## orthorhombic LiAgPdH₂ in Cmcm, orthorhombic
PBE results
remark: doubtful: it relaxed to a cell whose proportions differ from the given one's by over 8%
volume: 11.0 Å^3/atom

## monoclinic Na₅InSe₄ in P2₁/m, monoclinic
vdW-DF-cx results
volume: 26.7 Å^3/atom

## trigonal germanium disulphide in P3₂21, trigonal
PBEsol results
volume: 22.7 Å^3/atom
measured: GeS2 (I-42d): volume 22.88 Å³/atom (diffraction)

## monoclinic Y₂In₂AlN₅ in C2/m, monoclinic
PBEsol results
volume: 12.4 Å^3/atom